First-principles data

When rutile-type calcium bromide (#136) (+2% strain along the [110] axis, no transverse cell relaxation) is calculated with rSCAN, the computed min. direct gap is 4.964 eV.
When Ti3InN4 (#221) is calculated with PET-OMAD-S (machine-learned potential), the G_H is 136.9 GPa, the Young's modulus (Voigt–Reuss–Hill average) is 347.2 GPa, the elastic stiffness coefficient c11 is 462.2 GPa, the elastic stiffness coefficient c12 is 143.2 GPa, the elastic stiffness coefficient c44 is 123.6 GPa and the Poisson's ratio (Hill) is 0.268.
We ran PET-OMAD-S+D3(BJ) (machine-learned potential) on CdSnBr6 (#146) and found that its enthalpy of formation is -1.0 eV atom⁻¹.
When La3InB (#221) is calculated with PET-OMat-S (machine-learned potential), the volume is 30 Å3/atom.
We ran r2SCAN+D3(BJ) on Al2PAs (#160) and found that its CBM effective mass is 0.32 m₀.
When wurtzite AlAs (P63mc) (on the lattice of GaAs) is calculated with LDA, the bulk modulus B_0 is 76 GPa. In experiments on unstrained AlAs (zincblende, F-43m), the bulk modulus is 77 GPa.
When W2GeSiTe8 (#47) is calculated with r²SCAN, the enthalpy of formation is 0.3 eV atom⁻¹.
When w-BN (P63mc) (+1.6% biaxial strain in the (11-20) plane) is calculated with PET-OMAD-S (machine-learned potential), the strain energy is 8.613 meV atom⁻¹ and the average in-plane normal stress (+ tensile, − compressive) is 14.27 GPa.
We ran PBEsol on Zn3CdS2SeTe (#8) (ε_biax = +1% in the (001) plane) and found that its volume is 24 Å3/atom.
We ran PBE on SnPF (#156) and found that its direction-averaged hole mass m_h (harmonic mean) is 0.311 m₀.
We ran PBE on ReCrO4 (#71) and found that its electronic density of states near the Fermi level (within about 0.4 eV) is 0.357 states/eV per atom and its largest on-site spin moment is 2.452 Bohr magnetons. Experiment gives ReCrO4 (C2/m) an ordered moment of 1.91 μB (for Cr, 2 K, neutron powder diffraction).
We ran PET-OMAD-S (machine-learned potential) on anti-Ruddlesden-Popper Ca4Sb2O (I4/mmm) (on the lattice of Ca4Bi2O) (remark: without LO-TO splitting) and found that its maximum zone-center phonon frequency (no LO-TO splitting) is 318 cm⁻¹.
We ran PET-MAD-S 1.6 (machine-learned potential) on InGaAlSb3 (Imm2) (-1% uniaxial strain along [001]) (remark: without LO-TO splitting) and found that its maximum zone-center phonon frequency (no LO-TO splitting) is 317 cm⁻¹.
We ran LDA on VSSe (#156) (remark: doubtful) and found that its enthalpy of formation is -0.9 eV atom⁻¹.
We ran GFN1-xTB (tight binding) on ZrSi5N8 (I-4) (+1.5% biaxial strain in the (001) plane) (remark: doubtful) and found that its direction-averaged hole mass m_h (harmonic mean) is 3.220 m₀.
We ran PBE on B1 yttrium bismuthide and found that its volume is 32 Å3/atom.
We ran r²SCAN on BaPb3Al2Bi2O12 (I4mm) and found that its volume is 13 Å3/atom.
We ran PBEsol on Gd2Zn17 (R-3m) and found that its electronic density of states near the Fermi level (within about 0.4 eV) is 0.414 states/eV per atom, its spin polarisation in the vicinity of the Fermi level is -37.25 % and its largest on-site spin moment is 6.963 Bohr magnetons.
When BaSr2Ti3O9 (#164) is calculated with r²SCAN, the direction-averaged hole mass m_h (harmonic mean) is 1.172 m₀.
We ran PBE+D3(BJ) on hafnium disulphide (#194) and found that its energy difference ΔE with respect to the octahedral 1T phase is 217.2 meV atom⁻¹.
When Al3As2Sb (#44) (+2% biaxial strain in (001), no Poisson relaxation) is calculated with r2SCAN+D3(BJ), the strain energy is 9.174 meV atom⁻¹ and the average in-plane normal stress (+ tensile, − compressive) is 2.921 GPa.
We ran RPBE+SOC on γ′-Pt3Al and found that its electronic density of states near the Fermi level (within about 0.2 eV) is 0.656 states/eV per atom and its ⟨v_F⟩ is 3.466 10⁵ m/s.
When Ti2Mo2SeTe7 (#156) (ε_biax = -1.6% in the (0001) plane) is calculated with rev-vdW-DF2, the relative change in the (0001) interplanar spacing is 1.640 %.
We ran PBEsol on rhombohedral germanium monotelluride (under 3 GPa pressure) and found that its lattice constant a is 4.104 angstrom, its lattice constant c is 10.19 angstrom, its ρ is 6.710 g/cm3, its nearest-neighbor distance averaged over all atoms is 2.812 angstrom, its shortest Te–neighbor distance in the first coordination shell is 2.812 angstrom and its longest center-to-vertex distance in the Te coordination polyhedron is 3.026 angstrom. Experiment gives GeTe (R3m) at ambient pressure a density of 6.19 g/cm³ (298 K). Experiment gives GeTe (rhombohedral, R3m) at ambient pressure a = 4.17, c = 10.66 Å.
We ran PBE on Ba3ZrTi2O9 (Cmmm) (remark: doubtful: the result may have an error that comes from the set-up or the analysis) and found that its CBM effective mass is 0.65 m₀.
When ZrMoN2 (#164) (ε_biax = +1.5% in the (11-20) plane) is calculated with PBEsol, the volume is 11 Å3/atom.
When RuAl5 (#167) is calculated with PET-OMat-S (machine-learned potential), the enthalpy of formation is -0.3 eV atom⁻¹.
When InAl2P3 (#25) (ε_biax = -3.6% in the (010) plane) is calculated with PBE (remark: doubtful), the static relative permittivity is 11.
When AlBN2 (#51) is calculated with SCAN (remark: doubtful: it includes the strain energy of another functional's geometry), the enthalpy of formation is -1.0 eV atom⁻¹.
When InGaN2 (#156) (+0.75% [1-100] uniaxial strain) is calculated with PBEsol (remark: doubtful: the gap is so narrow that the bands may be inverted), the CBM effective mass is 0.05 m₀.
When LaNdBi2 (#166) is calculated with PET-OMat-S (machine-learned potential), the bulk modulus B_0 is 48 GPa.
When Eu3RhZn10 (#47) is calculated with PBE+U, the enthalpy of formation is -0.2 eV atom⁻¹.